First-principles data

PBEsol run on Co-Pd-Ni compound Co4Pd3Ni (Amm2), biaxially strained by -3% in the (001) plane finished: longest center-to-vertex distance in the Pd coordination polyhedron = 2.904 Å, strain perpendicular to the (001) plane = 3.416 %
PBEsol run on MgAgAs-type SnAuLu finished: E_f = -0.84 eV/atom
PBEsol run on Hf2ZrTiO8 (hafnium zirconium titanium oxide) (C222) (remark: without LO-TO splitting) finished: maximum zone-center phonon frequency (no LO-TO splitting) = 823 cm^-1
r²SCAN run on ordered Ni2Ge0.5Si0.5 (P-6m2) finished: average DOS within approximately ±0.2 eV of the Fermi level = 0.553 states/eV per atom
PBEsol run on monoclinic Ga2O3, [100] axis strained uniaxially by +4.5% finished: computed E_g (direct) = 2.031 eV [experiment: unstrained Ga2O3 (β, monoclinic, C2/m): smallest direct gap = 4.76 eV]
BLYP run on NaFeO2 (sodium iron oxide) (C2/m), biaxially strained by +1.5% in the (001) plane finished: total magnetic moment per atom = 0.00 μ_B/atom [experiment: unstrained NaFeO2 (R-3m): saturation moment per atom = 1.25 μB (in a saturating field, pulsed-field magnetization to 25 T)]
LDA run on Pb2TiMnO6 (lead titanium manganese oxide) (Fm-3m) (remark: not the ground state; doubtful) finished: electron effective mass = 0.66 m_e
PBEsol run on NbOS, sheet, +2.4% biaxial strain in its plane finished: computed band-gap energy = 0.00 eV
PET-OMat-S (machine-learned potential) run on ZrSiGe2 (P3m1) finished: cell volume per atom = 25.1 Å³/atom
rev-vdW-DF2 run on PbSnSeTe (P4/mmm), [001] axis strained uniaxially by -1.5% finished: energy relative to the unstrained structure = 2.678 meV/atom, applied uniaxial stress (σ > 0 for tension) = -1.832 GPa
r²SCAN run on Ba3ZrTi2O9 (barium zirconium titanium oxide) (Pmm2), at 10 GPa finished: electron effective mass = 1.00 m_e
PET-OMat-S (machine-learned potential) run on MoPdGe (P-62m), +1.5% biaxial strain in the (10-10) plane finished: energy relative to the unstrained structure = 5.189 meV/atom, average of the two in-plane principal stresses (tension taken as positive) = 3.424 GPa